First-principles data

compound, symmetry, case, theory, result, experiment
ordered Co2Si0.25Ge0.75, "P-6m2, No. 187", under 5 GPa pressure, GGA-PBEsol, density of states within about 0.4 eV of the Fermi level 1.147 states/eV per atom, -
αII-VPO5, -, -, GGA-PBEsol, volume 11.5 Å³ per atom, VPO5 (Pnma): volume = 11.87 Å³/atom (diffraction)
La2Be3P4, "P-6m2, No. 187", (0001)-plane biaxial strain: -0.75%, r2SCAN+D3(BJ), "energy relative to the unstrained cell 1.397 meV/atom; mean in-plane stress, positive in tension -1.317 GPa", -
BaCr2Ga2O7, C2/c, -, PBE+U, lattice constant a 14.07 Å; lattice constant b 9.516 Å; lattice constant c 5.896 Å; β of the conventional cell 103.1 °, -